First-principles data

PBEsol gives MoFe2AuN (space group P4/mmm) a total magnetic moment per atom of 1.0 μB per atom.
LDA predicts that MgMnF6 (space group Fm-3m) (spins up-up-down-down) has a total magnetic moment per atom of 0.0 μB per atom.
HSE06 gives SrRuFeO6 (space group P-31c) (-1.5% biaxial strain in the (0001) plane) a total magnetic moment per atom of 0.7 μB per atom.
mBEEF predicts that CrPt5 (space group P4/mmm) has a total magnetic moment per atom of 0.4 μB per atom.
vdW-DF-cx gives Ni (nickel) (space group R-3m) a total magnetic moment per atom of 0.6 μB per atom. Experiment gives Ni (fcc, Fm-3m) a saturation moment per atom of 0.61 μB (298 K).
LDA predicts that TiFeIr6 (space group P-6m2) (remark: not the ground state) has a total magnetic moment per atom of 0.3 μB per atom.
r²SCAN gives Co7MnNi2 (space group P3m1) a total magnetic moment per atom of 1.7 μB per atom.
WC gives V2Ni3Pd3 (space group Fmmm) a total magnetic moment per atom of 0.3 μB per atom.
r²SCAN gives YCo (space group P63/mmc) (on the lattice of YRu) a total magnetic moment per atom of 0.3 μB per atom. In the lab, YCo (amorphous) shows a saturation moment per atom of 0.3 μB (film, 4.2 K).
rVV10 gives Fe7Co (space group Fm-3m) a total magnetic moment per atom of 2.4 μB per atom.
v2-sregTM predicts that Cs2NaMnH6 (space group P-3m1) (+1.5% biaxial strain in the (0001) plane) has a total magnetic moment per atom of 0.2 μB per atom.
PBEsol+SOC gives Pt4CoNi5 (space group P4/mmm) a total magnetic moment per atom of 0.6 μB per atom.
PBEsol gives FePtF6 (space group P-31c) (spins ferromagnetic) a total magnetic moment per atom of 0.5 μB per atom.
r²SCAN predicts that Lu2Ni3MnGe4 (space group P-4m2) (remark: doubtful) has a total magnetic moment per atom of 0.4 μB per atom.
rVV10 predicts that Fe6Co2PtNi (space group P4mm) has a total magnetic moment per atom of 2.0 μB per atom.
PBEsol+SOC gives Ti3Ru4Ni2Al3 (space group P-3m1) (P-3m1 order with 33% unlike pairs) a total magnetic moment per atom of 0.0 μB per atom.
r²SCAN predicts that UAsS (space group P4/nmm) has a total magnetic moment per atom of 0.9 μB per atom. Measurements on it find a saturation moment per atom of 0.39 μB (4.2 K, spontaneous moment from easy-axis magnetisation).
LDA predicts that CoRhAu (space group P4/nmm) has a total magnetic moment per atom of 0.6 μB per atom.
HSE06 gives CoPtNiGa (space group P4/nmm) (remark: doubtful: it relaxed to a cell whose proportions differ from the given one's by over 8%) a total magnetic moment per atom of 0.6 μB per atom.
HSE06 gives HfMnO4 (space group P21/c) a total magnetic moment per atom of 0.0 μB per atom.
PBEsol predicts that Sr3FeBi2O9 (space group P-3m1) has a total magnetic moment per atom of 0.2 μB per atom.
LDA gives Fe2Pt7 (space group P-31m) (+1.5% uniaxial strain along [0001]) a total magnetic moment per atom of 0.9 μB per atom.
TM gives Cs3FeO4 (space group I4/mmm) a total magnetic moment per atom of 0.5 μB per atom.
PBEsol gives UIr2 (space group Fd-3m) a total magnetic moment per atom of 0.4 μB per atom.